Formula & Symmetry & Case & Theory & Remark & Result & measured \\
\hline
C5Si7 & P3m1, no. 156 & - & PBEsol & - & cell volume per atom 12 Å³/atom & - \\
MoS2Te2Ti & P-6m2, no. 187 & (0001) in-plane biaxial strain of -0.75% & PBE+D3(BJ) & - & lattice parameter a 3.376 Å; cell length c 12.47 Å; mass density 6.249 g cm⁻³; nearest-neighbor distance averaged over all atoms 2.575 Å; smallest first-neighbour distance of sulfur 2.446 Å; longest S–X distance (X = first-shell neighbor) 2.446 Å & - \\
HfZr3WC5 & R3m & -1.5% uniaxial strain along [11-20] & PBEsol & - & average lateral strain 0.338 % & - \\
wurtzite GaN & - & -2% strain applied along the [1-100] axis & PET-OMat-S (machine-learned potential) & - & cell volume per atom 12 Å³/atom & unstrained GaN (P63mc): volume = 11.52 Å³/atom (diffraction) \\
cesium lithium cobalt fluoride (CsLiCoF4) & P4/mmm, no. 123 & - & LDA+U & - & maximum spin magnetic moment on a single atom 2.629 Bohr magnetons & - \\
lanthanum yttrium aluminum oxide (LaYAl2O6) & R32, no. 155 & - & MACE-MPA-0 (machine-learned potential) & - & cell volume per atom 11 Å³/atom & - \\
Cd2HgSeTe2 & P3m1, no. 156 & (0001) in-plane biaxial strain of -0.75% & PET-MAD-S 1.6 (machine-learned potential) & - & E(ε) − E(0) 0.850 meV/atom; average in-plane stress (σ_xx + σ_yy)/2 (tensile > 0) -0.539 GPa & - \\
potassium lithium silver iodide (KLiAgI3) & Pmm2, no. 25 & - & PBE & - & cell volume per atom 37 Å³/atom & - \\
FeMnO6Sb2 & R3, no. 146 & - & r²SCAN & - & N(E) within ~0.2 eV of E_F 0.296 states/eV per atom; electron spin polarization in an energy window around E_F -100 %; maximum spin magnetic moment on a single atom 3.890 Bohr magnetons & - \\
PtRhCo2 intermetallic & R-3m, no. 166 & - & PBE & - & calculated E_gap 0.0 eV & - \\
HfTi3O8 & Cmmm & +3% biaxial strain in the (100) plane & HSE06 & - & calculated E_g (direct) 3.476 eV & - \\
Pb2Sn8Se5Te5 & Cm & -1.6% biaxial strain in the (001) plane & PET-MAD-S 1.6 (machine-learned potential) & - & E(ε) − E(0) 2.887 meV/atom; average in-plane stress (σ_xx + σ_yy)/2 (tensile > 0) -0.963 GPa & - \\
C2N2Nb3Ti & P3m1, no. 156 & - & PET-OMat-S (machine-learned potential) & - & cell volume per atom 11 Å³/atom & - \\
ordered Si0.25Ge0.75O2 & Immm, no. 71 & - & PBE & - & directional harmonic mean hole mass ⟨1/m_h*⟩⁻¹ 1.296 mₑ & - \\
Mg2AuCu3 intermetallic & R-3m, no. 166 & (0001) in-plane biaxial strain of +1.5% & EAM (force field) & - & E(ε) − E(0) 2.721 meV/atom; average in-plane stress (σ_xx + σ_yy)/2 (tensile > 0) 1.741 GPa & - \\
FeAu7 & I4/mmm & +1% uniaxial strain along [110] & PBEsol & - & lattice parameter a 5.743 Å; cell length c 8.038 Å; mass density 17.97 g cm⁻³; nearest-neighbor distance averaged over all atoms 2.849 Å; smallest first-neighbour distance of iron 2.849 Å; longest Fe–X distance (X = first-shell neighbor) 2.871 Å & - \\
calcium magnesium vanadium phosphide (CaMgV2P4) & P4/mmm, no. 123 & - & PBE & without LO-TO splitting & maximum zone-center phonon frequency (no LO-TO splitting) 470 1/cm & - \\
Br4Si & P21/c, no. 14 & - & rev-vdW-DF2 & - & directional harmonic mean hole mass ⟨1/m_h*⟩⁻¹ 2.682 mₑ & - \\
HfSiO4 & Cmmm & at 4.5 GPa & PBEsol & - & lattice parameter a 6.296 Å; lattice constant b 6.459 Å; cell length c 2.931 Å; mass density 7.540 g cm⁻³; nearest-neighbor distance averaged over all atoms 1.837 Å; smallest first-neighbour distance of silicon 1.756 Å & HfSiO4 (zircon type (hafnon), I41/amd) at ambient pressure: density = 6.97 g/cm³ (synthetic) \\
ordered Hf0.5Zr0.5N & P-6m2, no. 187 & (0001) in-plane biaxial strain of -3% & PBEsol & - & cell volume per atom 11 Å³/atom & - \\
rock-salt NZr & - & - & PBE & - & cell volume per atom 12 Å³/atom & volume = 11.99 Å³/atom (diffraction) \\
LiTaRu2 & Fm-3m & on the lattice of LiWRu2 & PBE & - & single-crystal elastic constant C44 71.28 GPa; Poisson's ratio (Voigt–Reuss–Hill average) 0.351; longitudinal wave velocity of the polycrystalline aggregate 5.236 km s⁻¹; shear sound speed (polycrystalline) 2.506 km s⁻¹; Debye temperature Θ_D from the average sound velocity 350.1 K & - \\
cubic perovskite BaMoO3 & Pm-3m & +2% biaxial strain in the (110) plane & rev-vdW-DF2 & doubtful: the k-mesh, or the interpolation on it, may be too coarse & N(E) within ~0.2 eV of E_F 0.413 states/eV per atom & - \\
Cd2S2SeZn & P3m1, no. 156 & (0001) in-plane biaxial strain of +0.75% & PBE & - & directional harmonic mean hole mass ⟨1/m_h*⟩⁻¹ 0.322 mₑ & - \\